DFT results

## Rb2GeS3 [C2/m]
r2SCAN+rVV10 results
bulk modulus: 20 GPa

## chalcopyrite ZnSiAs2 [I-42d]
HSE06+D3 results
ΔEf: -0.24 eV/atom
measured: formation enthalpy = -92.9 kJ/mol

## ZnGaAsS [R3m], temperature: 300
HSE results
κL along c at 300 K (HSE06, phonon BTE): 19.62 W/m·K

## Sr2V3O9 [Cc]
r2SCAN+U, with HSE06's ε∞ results
highest zone-centre phonon wavenumber with the longitudinal-optical (LO) correction: 978 cm⁻¹

## GeSi7 [P-43m]
Boltzmann equation in r2SCAN results
fractional contribution of intermode tunnelling to κph at T = 300 K from the phonon Boltzmann equation in r2SCAN: 0.37 %
κL anisotropy (max/min) at 300 K from the r²SCAN phonon BTE: 1.00
lowest directional κL at 300 K (r2SCAN, phonon BTE): 68.61 W/m·K
average relative linewidth ⟨Γ/ω⟩ at 300 K from the r2SCAN phonon Boltzmann equation: 0.30 %
average lattice thermal conductivity at 300 K (r2SCAN): 68.6 W/m·K

## NaGaGe2O6 [C2/c]
r2SCANh results
calculated minimum direct energy gap: 4.92 eV
volumetric mass density: 4.90 g/cm^3
energy relative to the most stable decomposition products: -8 meV atom⁻¹

## Sr2ZnGe2O7 [P-421m]
r2SCAN with independent particles and HSE06's gap, where absorption reaches 1 per μm results
remark: by direct transitions alone, 0.05 eV above the indirect gap
photon energy at which the absorption coefficient reaches 1 μm⁻¹: 5.09 eV

## CuVSbO6 [Pc]
r2SCAN+U results
magnetization M: 0.00 μ_B/atom

## MgZnS2 [P-4m2]
r2SCANh results
calculated minimum direct energy gap: 3.87 eV
volumetric mass density: 3.03 g/cm^3
energy relative to the most stable decomposition products: 30 meV atom⁻¹

## Zn2OS [I-42d]
Boltzmann equation in r2SCAN results
fractional contribution of intermode tunnelling to κph at T = 300 K from the phonon Boltzmann equation in r2SCAN: 0.97 %
κL anisotropy (max/min) at 300 K from the r²SCAN phonon BTE: 1.07
κ_lat along the lowest-conductivity axis (T = 300 K, r²SCAN): 20.6 W/m·K
average relative linewidth ⟨Γ/ω⟩ at 300 K from the r2SCAN phonon Boltzmann equation: 1.40 %
BTE-calculated mean phonon thermal conductivity κph at 300 K using the r²SCAN functional: 21.08 W/m·K

## BaAlGe [P-6m2]
r²SCAN results
root-mean-square Fermi speed ⟨v_F²⟩^(1/2): 5.34 10⁵ m/s

## Nb2Ru3Zn [Cmmm]
r2SCAN, from the Fermi surface results
mean plasma energy ħω_p: 3.16 eV

## α-B [R-3m]
r²SCAN results
largest eigenvalue of κ_lat (r2SCAN, phonon BTE, T = 300 K): 172.01 W/m·K
lattice thermal conductivity enhancement on isotopic purification at 300 K (r2SCAN): 16.7 %

## Bi2TiO5 [Cmc2_1]
r2SCAN+rVV10 results
bulk modulus: 54 GPa

## La4Mg3Co2 (100) [P2/m]
r²SCAN results
E_surf: 0.71 J/m2

## CdSb-type ZnAs, temperature: 300, grain: 1
r²SCAN results
lattice thermal conductivity κL in the c direction at 300 K from the phonon BTE with the r2SCAN functional: 3.48 W/m·K
measured: thermal conductivity = 2 W/(m K) (295 K, total conductivity measured at 2-400 K)